Computed values

optB88-vdW run on Hf4SSe6Te (Pm, No. 6), Br substitutional on Se (site 4 of 6), 1-in-12 replacement (remark: doubtful: it includes the strain energy of another functional's geometry) finished: substitution energy = -0.19 eV
r2SCAN run on WTi3C4 (R-3m), Ta substituting for Ti (site 2 of 2), 1 in 12 finished: lattice constant a = 3.066 Å, lattice constant c = 30.15 Å, mean distance from the doped site to its 6 nearest neighbours = 2.183 Å, change in volume per atom = 0.633 %
PBE run on antifluorite potassium oxide (Fm-3m, No. 225) (remark: doubtful: it includes the strain energy of another functional's geometry) finished: formation energy = -1.02 eV per atom; vs measured: formation enthalpy -363.3 kJ/mol (298 K, Kubaschewski thermochemical tables)
PBEsol run on GaYSc3N5 (Cmcm, No. 63) finished: formation energy = -1.57 eV per atom
rev-vdW-DF2 run on ZrHf3S8 (P2/m, No. 10), ultrathin sheet, 2-layer slab finished: electron affinity = 5.45 eV
r2SCAN+D3(BJ) run on GaIn3Se3S (Cm, No. 8), ultrathin sheet, 2-layer slab finished: electron effective mass = 0.20 electron masses
MACE-MPA-0 (machine-learned potential) run on ilmenite-type potassium metaantimonate finished: volume = 16.0 Å³ per atom; vs measured: volume 15.11 Å³/atom (diffraction)
HSE06@PBE run on lithium fluoride (LiF) (Fm-3m, No. 225), neutral O interstitial defect, 32-atom supercell finished: computed gap between filled and empty levels = 6.626 eV
r2SCAN run on Ruddlesden-Popper rubidium tetrachlorocadmate (100), 7.8 Å thick layer (remark: doubtful: it includes the strain energy of another functional's geometry) finished: surface energy = 0.20 J/m²
PBE run on CuAgMg2Sb2 (R3m, No. 160) finished: density of states within about 0.4 eV of the Fermi level = 0.170 states/eV per atom
PBEsol run on NiCoSi4 (R-3m, No. 166), neutral Ni self-interstitial, relative to the pure elements, supercell of 24 atoms finished: formation energy = 0.51 eV
PBE run on VNbO5 (P1, No. 1), neutral missing O atom (next to 2 Nb and 1 V), relative to the pure elements, supercell of 28 atoms finished: formation energy = 2.89 eV
PBEsol run on NiB (Cmcm), (100) surface, 5.8 Å film finished: mean distance to the nearest neighbour = 1.872 Å, distance between the film's outermost nuclei = 4.504 Å, shortest distance between two atoms = 1.580 Å
LDA run on Fe2AsI (P4mm, No. 99), ultrathin sheet, 1L (remark: doubtful) finished: work function = 5.30 eV
LDA run on Hg3B2O6 (R-3c), sheet, 1 layer finished: electron affinity = 2.95 eV
HSE06@PBE run on GeSi2N4 (010) (P2_1/m, No. 11), 7.4 Å thick layer finished: computed band gap = 2.34 eV
rev-vdW-DF2 run on Nb2Zr3HfN6 (P-6m2, No. 187), Sn substitutional on Zr (site 1 of 2), 8.33% Sn-doped finished: density of states within about 0.4 eV of the Fermi level = 0.330 states/eV per atom
PBEsol run on β-tin nitride (0001), 6.9 Å thick layer (remark: doubtful: the cells may differ in a second way, such as a distortion that only some of them made, so their differences needn't come from the stated change) finished: mean distance to the nearest neighbour = 2.063 Å, distance between the film's outermost nuclei = 7.353 Å, shortest distance between two atoms = 2.047 Å
RPBE+D3 run on BiSb3Se2Te4 (Cm, No. 8) (remark: doubtful: it includes the strain energy of another functional's geometry) finished: formation energy = -0.22 eV per atom
HSE06@PBE run on SnPbSTe (11-20) (R3m, No. 160), 4.4 Å thick layer finished: computed band gap = 1.76 eV
PBEsol run on TiH2, (111) film, about 10 Å thick, with F for the outermost H finished: density of states within about 0.2 eV of the Fermi level = 0.695 states/eV per atom
PBEsol run on L12 Zn3Ti (111) (Pm-3m, No. 221), 17.8 Å thick layer finished: mean distance to the nearest neighbour = 2.675 Å, distance between the film's outermost nuclei = 15.55 Å, shortest distance between two atoms = 2.614 Å
PBE run on ZnCd5Se6 (R3, No. 146), neutral missing Cd atom (site 3 of 3), 24-atom supercell (remark: doubtful: the moment doesn't fit the electron count, so bands are partly filled on this k-mesh) finished: net spin moment of the cell = 1.477 μB, largest spin moment on one atom = 0.175 μB
PBEsol run on TiO2 (P3121) finished: density = 2.245 g/cm³, lattice constant a = 5.712 Å, lattice constant c = 6.273 Å, mean distance from Ti to its 4 nearest neighbours = 1.808 Å; vs measured: TiO2 (rutile, P42/mnm): density 4.2 g/cm³